First-principles data

W$_2$O$_3$Se$_3$ in Cmm2, with the lattice vectors of W$_2$O$_3$S$_3$ / DFT (PBE) / density of states within about 0.2 eV of the Fermi energy 0.050 states/eV per atom
PbGe9 in R3m / SevenNet-0 (machine-learned potential) / isotropic shear modulus μ (Hill approximation) 9.31 GPa / Young's modulus (Voigt–Reuss–Hill average) 25.92 GPa / C11 49.54 GPa / C12 32.23 GPa / C13 35.09 GPa / C33 58.75 GPa
wurtzite H$_4$NF / DFT (PBE) / lowest zone-centre optic mode frequency (negative when imaginary) 61.76 cm⁻¹ / direction-averaged optical dielectric constant 1.779 / mean long-wavelength refractive index 1.334 / birefringence n$_∥$ − n$_⊥$ relative to the optic axis 0.001; vs lab value: refractive index 1.315 (solid, at 589 nm)
θ-TaN in P-6m2 / PW91 / cell volume per atom 10.9 A^3/atom; vs lab value: volume 10.78 Å³/atom (diffraction)
ordered Ta$_{0.5}$Nb$_{0.5}$Ge$_2$ in F222 / PET-MAD-S 1.6 (machine-learned potential) / cell volume per atom 16.1 A^3/atom
Si2GeO6 in C2, -1.6% biaxial strain in the (010) plane / DFT (PBE) / lattice constant a 8.665 Å / unit-cell edge length b 5.030 Å / c lattice constant 5.483 Å / mass density 3.124 g cm⁻³ / average nearest-neighbour interatomic distance 1.644 Å / smallest first-neighbour distance of oxygen 1.627 Å
Hg4Zn4S7Se in P3m1 / DFT (PBE) / lowest zone-centre optic mode frequency (negative when imaginary) 17.78 cm⁻¹
AgAl$_2$Au in Cmmm / r2SCAN meta-GGA / density of states within about 0.2 eV of the Fermi energy 0.248 states/eV per atom / average v$_F$ 9.376 10⁵ m/s
HfZrMo2C4 in C2/m, -0.8% biaxial strain in the (001) plane / DFT (PBEsol) / density of states within about 0.2 eV of the Fermi energy 0.331 states/eV per atom / E$_{strained}$ − E$_{unstrained}$ 2.868 meV per atom / mean in-plane stress σ$_∥$ (positive = tensile) -4.680 GPa
WSe2, sheet / DFT (PBE) / lattice constant a 3.322 Å / average nearest-neighbour interatomic distance 2.550 Å / thickness d from the bottommost to the topmost atom 3.361 Å
Li3ZnSn in R3m, +3.6% uniaxial strain along [0001], other dimensions held / DFT (PBEsol) / theoretical band gap E$_g$ 0.00 eV
Al$_3$P$_2$As in P3m1, -0.5% [0001] uniaxial strain / GFN1-xTB (tight binding) / cell volume per atom 21.4 A^3/atom
Hg$_3$Zn$_3$SeTe$_5$ in P3m1 / DFT (PBEsol) / enthalpy of formation -0.25 eV/atom
TlInNP in R3m, pressure: 6 GPa / DFT (PBEsol) / cell volume per atom 19.6 A^3/atom
zinc-blende GaSb in F-43m / PET-OMAD-S (machine-learned potential) / enthalpy of formation -0.12 eV/atom; vs lab value: formation enthalpy -41.9 kJ/mol
NaZnCO$_3$F in P-6m2, pressure: 4 GPa / vdW-DF-cx (remark: doubtful) / harmonic average of the effective mass of holes over crystal directions 2.505 m0
ordered Ge$_{2.5}$Si$_{0.5}$N$_4$ in F-43m, under biaxial strain of -2% in the (001) plane / DFT (PBE) / cell volume per atom 9.7 A^3/atom
Mg2Zn3O5 in R3m, -1.6% biaxial strain in the (0001) plane / rigid-ion Morse (force field) / cell volume per atom 11.6 A^3/atom
ScIn$_2$N$_3$ in Cmc2$_1$, +0.5% [001] uniaxial strain / DFT (PBEsol) / E$_{strained}$ − E$_{unstrained}$ 0.132 meV per atom / applied uniaxial stress (σ > 0 for tension) 0.541 GPa
InGaAlN$_3$ in Imm2, under biaxial strain of +3.6% in the (001) plane / DFT (PBE) / average electron effective mass 0.12 m0
MgZrTiO$_5$ in Amm2 / r2SCAN meta-GGA (remark: doubtful) / average electron effective mass 2.93 m0
SiO$_2$ in I-4, under biaxial strain of -1.5% in the (110) plane / non-SCC DFTB (tight binding) / cell volume per atom 14.5 A^3/atom; vs lab value: unstrained SiO2 (P3221): volume 12.58 Å³/atom (298 K, diffraction)
NbTeF$_2$ in P4/mmm, under biaxial strain of +3.6% in the (001) plane / r2SCAN meta-GGA / density of states within about 0.2 eV of the Fermi energy 0.688 states/eV per atom / average v$_F$ 3.976 10⁵ m/s / E$_{strained}$ − E$_{unstrained}$ 35.92 meV per atom / mean in-plane stress σ$_∥$ (positive = tensile) 6.760 GPa
La4ZrSi2O12 in R-3, -2.4% biaxial strain in the (0001) plane, other dimensions held / r2SCAN meta-GGA / E$_{strained}$ − E$_{unstrained}$ 20.54 meV per atom / mean in-plane stress σ$_∥$ (positive = tensile) -11.70 GPa
ordered Sc$_{0.5}$Ga$_{0.5}$BN$_2$ in P-42m, +0.8% [110] uniaxial strain / r²SCANh / theoretical band gap E$_g$ 3.42 eV
Bi2ScIn3N6 in C2 / DFT (PBEsol) / average electron effective mass 0.30 m0
Ni$_{20}$B$_6$Sn$_3$ in Fm-3m, +1.5% [111] uniaxial strain / PET-OMat-S (machine-learned potential) / E$_{strained}$ − E$_{unstrained}$ 1.457 meV per atom / applied uniaxial stress (σ > 0 for tension) 2.945 GPa
NiFe in Pm-3m / EAM (force field) / total energy with respect to the P4/nmm structure -19.34 meV per atom
ordered Ge$_{0.25}$Sn$_{0.75}$O$_2$ in P2/m / DFT (PBEsol) / Sn-site bond length averaged over the 6 nearest neighbours 2.055 Å
ordered In$_{0.5}$Ga$_{0.5}$As$_{0.5}$Sb$_{0.5}$ in P3m1, under biaxial strain of -0.8% in the (10-10) plane / DFT-LDA / c lattice constant 7.005 Å / mass density 5.794 g cm⁻³ / average nearest-neighbour interatomic distance 2.569 Å / smallest first-neighbour distance of indium 2.590 Å / maximum distance from In to its first-shell neighbors 2.696 Å / out-of-plane strain normal to (10-10) 0.686 %
Fe$_4$Co$_3$Pd in Im-3m, +1.5% [111] uniaxial strain / EAM (force field) / E$_{strained}$ − E$_{unstrained}$ 2.266 meV per atom / applied uniaxial stress (σ > 0 for tension) 3.981 GPa
RuRhGa$_2$ in P4/mmm / PET-OMat-S (machine-learned potential) / enthalpy of formation -0.50 eV/atom